DFT results

Formula  Symmetry  System  Theory  Remark  Result  experiment
TaNbO4  Cmmm  at 10 GPa  LAK  -  near-Fermi-level density of states (DOS, window half-width ≈ 0.2 eV) 0.430 states/eV per atom  -
Ag$_{4}$In$_{2}$SnSb (silver indium tin antimonide)  Pmm2  under 3 GPa pressure  PBEsol  -  near-Fermi-level density of states (DOS, window half-width ≈ 0.2 eV) 0.388 states/eV per atom  -
In4AlP5  R3m  -  PBE  -  mean atomic volume 25 Å³/atom  -
Zr4Ge3Sn  P3m1  -  optB88-vdW  -  near-Fermi-level density of states (DOS, window half-width ≈ 0.2 eV) 0.684 states/eV per atom  -
FeGa$_{2}$Te$_{4}$ (iron gallium telluride)  P$\bar{4}$2m  under 3 GPa pressure  PBEsol  -  total magnetic moment per atom 0.0 Bohr magnetons per atom  -
rock-salt SrTe  Fm$\bar{3}$m  under biaxial strain of +1.6% in the (001) plane, other dimensions fixed  PBEsol  doubtful  electron effective mass 0.35 m_0  -
TiMoN$_{2}$ (titanium molybdenum nitride)  P6$_{3}$/mmc  under 16 GPa pressure  PBEsol  -  near-Fermi-level density of states (DOS, window half-width ≈ 0.2 eV) 0.575 states/eV per atom  -
Cd$_{2}$HgS$_{3}$ (cadmium mercury sulfide)  P3m1  -  PBEsol  -  mean atomic volume 25 Å³/atom  -
GaSc$_{2}$B$_{3}$N$_{6}$  Cm  -  PBEsol  -  E$_{f}$ -0.9 eV/atom  -
Li$_{8}$GeO$_{6}$  P6$_{3}$cm  uniaxially strained by +0.5% along [1$\bar{1}$00]  PBEsol  -  cell length a 5.500 Å; c lattice constant 10.69 Å; density ρ 2.666 g/cc; avg. NN distance r$_{NN}$ 1.882 Å; minimum first-shell distance around Ge 1.760 Å; longest Ge–X distance (X = first-shell neighbor) 1.804 Å  unstrained Li8GeO6 (P63cm): a = 5.501, c = 10.722 Å (diffraction)
SnHfO4  P-421m  -  HSE06@PBE  -  calculated lowest direct bandgap 4.425 eV  -
W-Mo-Cu-Al compound WMoCuAl$_{5}$  P4/mmm  -  revTPSS  doubtful: it includes the strain energy of another functional's geometry  E$_{f}$ -0.2 eV/atom  -
ordered CsCl$_{0.5}$Br$_{0.5}$  P4/mmm  -  PET-OMAD-S (machine-learned potential)  -  mean atomic volume 36 Å³/atom  -
GeSiAs$_{2}$Cl$_{2}$  Pmm2  -  PBEsol+D3(BJ)  -  calculated bandgap energy 0.0 eV  -
Al2SiO5  Cmcm  -  r2SCAN  doubtful: it includes the strain energy of another functional's geometry  relative energy vs. the P$\bar{1}$ polymorph 109.5 meV/atom  -
MnZnSe$_{2}$ (manganese zinc selenide)  C2/m  under biaxial strain of +2% in the (001) plane, other dimensions fixed  PBEsol  -  avg. NN distance r$_{NN}$ 2.685 Å; minimum first-shell distance around Zn 2.684 Å; longest Zn–X distance (X = first-shell neighbor) 2.685 Å  -
SbGaSe$_{2}$Te  R3m  -  PBE+D3(BJ)  -  E$_{f}$ -0.3 eV/atom  -
ErNi2Si2  I4/mmm, No. 139  biaxially strained by +1.5% in the (100) plane  PBEsol  -  mean atomic volume 15 Å³/atom  unstrained ErNi2Si2 (I4/mmm): volume = 14.84 Å³/atom (295 K, diffraction)
BaFe2P2  I4/mmm  at 2.5 GPa  PBE  -  near-Fermi-level density of states (DOS, window half-width ≈ 0.2 eV) 0.491 states/eV per atom  -
ordered Sn$_{0.5}$Ge$_{0.5}$  I$\bar{4}$m2  -  r2SCAN  -  mean atomic volume 29 Å³/atom  -
LaBiAl2O6  P42/mcm  -  revTPSS  doubtful: it includes the strain energy of another functional's geometry  E$_{f}$ -2.8 eV/atom  -
1T-TiSe$_{2}$  -  (0001) in-plane biaxial strain of +0.75%  PBE+D3(BJ)  -  near-Fermi-level density of states (DOS, window half-width ≈ 0.2 eV) 0.308 states/eV per atom; average Fermi velocity 4.023 10⁵ m/s; ΔE vs. the undeformed cell 0.734 meV/atom; mean in-plane stress σ$_{∥}$ (positive = tensile) 0.985 GPa  -
Fe2PtMn9  P4/mmm  on the lattice of Fe2PtNi9  PBEsol  doubtful  near-Fermi-level density of states (DOS, window half-width ≈ 0.4 eV) 1.439 states/eV per atom  -
ordered Hf$_{0.5}$Zr$_{0.5}$O$_{2}$  P$\bar{4}$m2  (100) in-plane biaxial strain of +3%  r2SCAN  -  mean atomic volume 12 Å³/atom  -
Th-Co-Al compound ThCoAl$_{4}$  Cmcm  -  r2SCAN  -  mean atomic volume 18 Å³/atom  -
Mg$_{3}$CTe  Pm$\bar{3}$m  (001) in-plane biaxial strain of -0.8%  PBEsol  -  calculated bandgap energy 0.6 eV  -
Ga4PAs3  Amm2  +2.4% uniaxial strain along [100]  PBE  -  cell length a 4.117 Å; cell length b 8.039 Å; c lattice constant 11.26 Å; density ρ 4.766 g/cc; avg. NN distance r$_{NN}$ 2.445 Å; minimum first-shell distance around P 2.411 Å  -
Sc$_{2}$InN$_{3}$ (scandium indium nitride)  P$\bar{3}$m1  under 4.5 GPa pressure  MS2  -  orientationally averaged effective hole mass (harmonic average) 0.409 m_0  -
SrSc2TiO6  R32  -  AM05  -  calculated bandgap energy 2.3 eV  -
BaSe  Fm-3m  on the lattice of SrSe  LDA  without LO-TO splitting  ω$_{max}$(Γ) 150 1/cm  unstrained BaSe (Fm-3m): highest zone-centre phonon = 100 cm⁻¹ (infrared reflection TO mode)
CdZn$_{2}$Te$_{3}$ (cadmium zinc telluride)  P3m1  -  LDA  -  electron effective mass 0.07 m_0  -
Al$_{3}$As$_{2}$Sb  Cm  (001) in-plane biaxial strain of +1%  r2SCAN  doubtful  orientationally averaged effective hole mass (harmonic average) 0.265 m_0  -